C4H4O4Pb (P21/c): theory against experiment

Volume. Calculations give 10.37 Å³/atom with r2SCAN+rVV10. Experiment gives 10.44 Å³/atom (303 K, diffraction).